DFT results

Formula; Space group; Case; expt.; Theory; Result
antarcticite (CaH12O6Cl2); -; N_O defect (3-fold site), 1 out of 12; -; PBEsol; net spin magnetic moment per cell 1 μ_B
BiYO3; R3c; -; BiYO3 (defective fluorite-type cubic, Fm-3m): smallest direct gap 3.6 eV (film, spectroscopic ellipsometry and optical transmission); HSE06; theoretical E_gap 4.43 eV